DFT results

We ran B1WC on Al1 Cu1 S2 (R-3m, no. 166) and found that its calculated Eg (direct) is 3.319 eV. When Al1 Cu1 S2 (chalcopyrite, I-42d) is measured, the band gap is 3.5 eV.
We ran r2SCAN meta-GGA on Te4 V2 Zr1 (C2/m, no. 12) (with the lattice vectors of TiV2Te4) and found that its electronic DOS in a window of about ±0.2 eV centered on the Fermi energy is 0.552 states/eV per atom, its spin polarisation in the vicinity of the Fermi level is 48.66 % and its max. atomic spin moment ms is 1.954 Bohr magnetons.
When Cd4 S1 Se1 Te2 (P-4m2, no. 115) is calculated with LMBJ, the electron effective mass m* is 0.17 m₀.
We ran r2SCAN meta-GGA on Na2ZnSnS4 (I-42m) and found that its calculated density is 3.014 g/cm³, its mean nearest-neighbour distance is 2.455 Å, its unit-cell parameter a is 5.470 Å, its cell length c is 13.19 Å and its avg. NN distance at the Na site (4 neighbors) is 2.711 Å.
We ran SOGGA on C6H3Cl2NO2 (P21/m, no. 11) (at 6 gigapascals) and found that its electron effective mass m* is 1.75 m₀.
When 4H-GaSe is calculated with r2SCAN+D3(BJ), the volume per atom is 24.6 Å³/atom. Measurements on it find a volume of 24.41 Å³/atom (diffraction).
We ran rev-vdW-DF2 on C6H16Al2Cl4N2 (P-1, no. 2) (at 1.5 gigapascals) and found that its volume per atom is 10.3 Å³/atom.
When ordered Si0.5Ge0.25Sn0.25 (Pmm2, no. 25) is calculated with B3PW91, the calculated band gap Eg is 1.07 eV.
We ran BEEF-vdW on Au2 V1 (Cmcm, no. 63) and found that its electronic DOS in a window of about ±0.4 eV centered on the Fermi energy is 0.885 states/eV per atom and its max. atomic spin moment ms is 2.015 Bohr magnetons.
We ran r2SCAN meta-GGA on Ga5 Si1 Sr5 (P-6m2, no. 187) and found that its calculated band gap Eg is 0.00 eV.
We ran revTPSS on Mg2SiO4 (Cmc21) (remark: doubtful) and found that its hole conductivity effective mass (directional harmonic mean) is 1.238 m₀.
We ran r2SCAN meta-GGA on In (I4/mmm, no. 139) and found that its volume per atom is 26.4 Å³/atom. In experiments on it, the volume is 25.49 Å³/atom (diffraction).
When C1 S14 (R-3m, no. 166) (at 1.5 gigapascals) is calculated with mBEEF, the hole conductivity effective mass (directional harmonic mean) is 2.577 m₀.
We ran PET-MAD-S 1.6 (machine-learned potential) on CdSnBe2Te4 (C2) and found that its isotropic shear modulus μ (Hill approximation) is 14.77 GPa, its Hill-averaged Young's modulus is 38.71 GPa, its νH is 0.311, its polycrystalline longitudinal elastic wave velocity vl is 3.142 km s⁻¹, its transverse sound velocity vt of the polycrystalline aggregate is 1.647 km s⁻¹ and its Debye characteristic temperature from elastic data is 178.6 K.
When Al6 Mg1 Sc1 (P4/mmm, no. 123) is calculated with PET-OMAD-S (machine-learned potential), the volume per atom is 17.2 Å³/atom.
We ran r2SCAN meta-GGA on Ba1 Ca1 Cl1 P1 (R3m, no. 160) and found that its calculated density is 3.329 g/cm³, its mean nearest-neighbour distance is 3.017 Å, its unit-cell parameter a is 4.418 Å, its cell length c is 21.59 Å and its avg. NN distance at the Ca site (6 neighbors) is 3.034 Å.
We ran HSE06 hybrid DFT on O4 P1 Sc1 (Cmcm, no. 63) and found that its calculated Eg (direct) is 5.606 eV.
When Ti4FeAu3 (P4/mmm) (+1.5% biaxial strain in the (110) plane, other dimensions held) is calculated with r2SCAN meta-GGA, the calculated band gap Eg is 0.00 eV.
We ran optB86b-vdW+U on Al1 In1 Li2 S1 Se3 (P1, no. 1) and found that its electron effective mass m* is 0.29 m₀.
We ran DFT (PBEsol) on Mn1 Ni12 Pt3 (P4/mmm, no. 123) (with the lattice vectors of MnCo3Ni12) and found that its electronic DOS in a window of about ±0.4 eV centered on the Fermi energy is 1.433 states/eV per atom, its spin polarisation in the vicinity of the Fermi level is -23.16 % and its max. atomic spin moment ms is 2.718 Bohr magnetons.
We ran r2SCAN+D3(BJ) on C24H12Cl4N4O2S8 (P-1) (at 2 GPa) and found that its volume per atom is 11.5 Å³/atom. When C24H12Cl4N4O2S8 (P-1) at ambient pressure is measured, the volume is 13.26 Å³/atom (293 K, diffraction).
We ran DSH on C20H16Br2 (P-1) (-1.6% biaxial strain in the (001) plane) and found that its calculated Eg (direct) is 5.686 eV.
We ran rev-vdW-DF2 on Al4N2PSb (R3m) and found that its calculated band gap Eg is 0.00 eV.
When Al2 C2 N3 Si3 (R3m, no. 160) (at 16 gigapascals) is calculated with DFT (PBEsol), the electronic DOS in a window of about ±0.2 eV centered on the Fermi energy is 0.111 states/eV per atom.
When Al1 Ga1 In1 Sb3 (P3m1, no. 156) is calculated with PET-MAD-S 1.6 (machine-learned potential), the elastic stiffness coefficient c44 is 21.24 GPa, the νH is 0.279, the HV (empirical estimate) is 3.647 GPa, the polycrystalline longitudinal elastic wave velocity vl is 3.921 km s⁻¹, the transverse sound velocity vt of the polycrystalline aggregate is 2.169 km s⁻¹ and the Debye characteristic temperature from elastic data is 228.8 K.
We ran DFT (PBEsol) on Fe2Pt (Fd-3m) (spins tetrahedral) and found that its max. atomic spin moment ms is 2.066 Bohr magnetons.
We ran DFT (PBEsol) on Cs2PbTe2 (Ibam) (+2.4% biaxial strain in the (001) plane) (remark: doubtful) and found that its electron effective mass m* is 1.07 m₀.
We ran DFT (PBEsol) on Ba4 Nb1 Ni1 O8 (Cmmm, no. 65) (remark: doubtful: the gap is so narrow that the bands may be crossed or inverted) and found that its calculated band gap Eg is 0.02 eV.
We ran r2SCAN+D3(BJ) on Ag1 Bi1 Cl6 Cs2 (P4/mmm, no. 123) (P4/mmm ordering, 33% unlike pairs) (remark: doubtful: it includes the strain energy of another functional's geometry) and found that its configurational energy (Fm-3m ordering taken as zero) is 68.33 meV/atom.
When As1 Br1 C1 (R3m, no. 160) (ε_biax = -1.5% in the (0001) plane, all other strains zero) is calculated with HSE06+BSE, the Eb^exc of the direct-exciton ground state is 2.546 eV and the lowest bright exciton energy is 3.275 eV.
We ran r2SCAN meta-GGA on La3 Mg4 Sr1 (I4/mmm, no. 139) and found that its volume per atom is 32.7 Å³/atom.
When Ga3Al5Sb7As (R3m) is calculated with MACE-MPA-0 (machine-learned potential), the B0 is 53 GPa.